r²SCAN run on NiAs-type SnCu, -2.4% isotropic strain within the (101̄0) plane finished: density of states within about 0.2 eV of the Fermi energy = 0.308 states/eV per atom, average vF = 11.94 10⁵ m/s, average in-plane stress (tensile positive) = -3.214 GPa
SCAN run on Nb₂MoZn (space group P4/mmm) finished: density of states within about 0.2 eV of the Fermi energy = 0.457 states/eV per atom
GGA-PBEsol run on ZrTa₅Pd₂Zn₄ (space group I4/mmm) finished: average volume per atom = 16.2 Å^3/atom
PET-OMat-S (machine-learned potential) run on MoVB₄ (space group Immm) finished: formation energy per atom = -0.51 eV per atom
GGA-PBEsol run on B20 MnSi, +2.25% isotropic strain within the (001) plane finished: lowest optical phonon frequency at Γ (imaginary shown as negative) = 201.1 cm^-1
TM run on Ir₃RhIn₄ (space group Im3̄m) (remark: doubtful: the cell and its end members may not have kept one structure) finished: mixing enthalpy with respect to Pm3̄m RhIn and Pm3̄m IrIn = -3.231 meV per atom
HSE run on SrZnSi (space group P6₃/mmc) finished: lowest optical phonon frequency at Γ (imaginary shown as negative) = 89.73 cm^-1
HSE run on AlB2-type TaB₂, -3% uniaxial strain parallel to [112̄0] finished: average volume per atom = 8.9 Å^3/atom; vs measured: unstrained TaB2 (P6/mmm): volume 8.90 Å³/atom (diffraction)
GGA-PBEsol run on CsKRbLaI₆ (space group R3) finished: Debye temperature (elastic) = 69.40 K
r²SCAN run on Al₂SSe₂ (space group I4₁md) finished: calculated smallest direct gap = 3.143 eV
GGA-PBEsol run on LiAg₂SbS₄ (space group I4̄), -1% uniaxial strain parallel to [110] finished: calculated bandgap energy = 0.62 eV
rVV10 run on Hf₄S₃Se₃Te₂ (space group P3m1) (remark: without LO-TO splitting) finished: maximum zone-center phonon frequency (no LO-TO splitting) = 285 cm^-1
MACE-MPA-0 (machine-learned potential) run on RbK2Cu3P2 (space group R-3m) finished: K0 = 21 GPa
optB88-vdW run on BaN6 (space group Fddd) finished: conduction-band effective mass = 0.84 mₑ
GGA-PBEsol run on Sr₃SeO₆ (space group R3̄) finished: formation energy per atom = -2.20 eV per atom
AM05 run on GaAsS₄ (space group I4̄), pressurized to 3 GPa finished: calculated bandgap energy = 1.30 eV
HSE run on CaCrF₆ (space group R3̄) finished: maximum atom-resolved spin moment = 1.731 Bohr magnetons
r²SCAN run on WMoTe4 (space group R3m) (remark: doubtful: it includes the strain energy of another functional's geometry) finished: formation energy per atom = -0.19 eV per atom
rVV10 run on VSeCl (space group C2/m), with the lattice vectors of VSCl finished: average nearest-neighbor distance ⟨dNN⟩ = 2.446 Å, average of the 3 shortest interatomic distances from the Se site = 2.433 Å
EV93 run on ZnAl₂Se₄ (space group P4̄2m), uniaxial strain ∥ [110]: +1.5%, transverse dimensions constant finished: calculated bandgap energy = 2.51 eV; vs measured: unstrained ZnAl2Se4 (I-4): band gap 3.52 eV (13 K, optical energy gap)
r²SCAN run on RbAuS2 (space group Pmmm) finished: density ρ = 5.094 g/cm3, average nearest-neighbor distance ⟨dNN⟩ = 2.639 Å, a = 3.553 Å, unit-cell edge length b = 4.695 Å, c-axis lattice parameter = 6.772 Å, average of the 14 shortest interatomic distances from the Rb site = 3.665 Å
HSE run on InAl₆P₄Sb₃ (space group Cm) finished: maximum zone-centre vibrational frequency of the computational cell = 433.7 cm^-1
DFT-LDA run on TaNb₅S₆ (space group P3̄1m), +2% isotropic strain within the (0001) plane finished: density of states within about 0.4 eV of the Fermi energy = 0.606 states/eV per atom, average in-plane stress (tensile positive) = 6.046 GPa
HSE run on MgHf₂C (space group R3m) (remark: doubtful: it includes the strain energy of another functional's geometry) finished: formation energy per atom = -0.53 eV per atom
MACE-MPA-0 (machine-learned potential) run on MgHg5S2Te4 (space group P3m1) finished: lowest optical phonon frequency at Γ (imaginary shown as negative) = 15.02 cm^-1
PET-OMat-S (machine-learned potential) run on BeHgZnS₃ (space group Imm2) finished: average volume per atom = 20.0 Å^3/atom
r2SCAN+SOC run on BaMgS₂ (space group Pmmn) finished: formation energy per atom = -2.06 eV per atom
GGA-PBEsol run on KNaCdSnS4 (space group I-4) finished: K0 = 26 GPa
GGA-PBEsol run on HfVTi₂N₄ (space group I4/mmm) (remark: not the ground state; doubtful) finished: lowest optical phonon frequency at Γ (imaginary shown as negative) = 137.3 cm^-1
DFT-LDA run on CaAg₃Ga₂ (space group Cmmm) finished: density of states within about 0.4 eV of the Fermi energy = 0.346 states/eV per atom
HSE run on ZrPd₂Ag (space group I4/mmm) finished: formation energy per atom = -0.67 eV per atom
PBEsol+SOC run on ScCo2Sn (space group Fm-3m) finished: density of states within about 0.2 eV of the Fermi energy = 0.393 states/eV per atom, maximum atom-resolved spin moment = 0.638 Bohr magnetons, largest absolute orbital contribution to an atom's magnetic moment = 0.029 Bohr magnetons; vs measured: ordered moment 0.55 μB (for Co, magnetization at 5 K)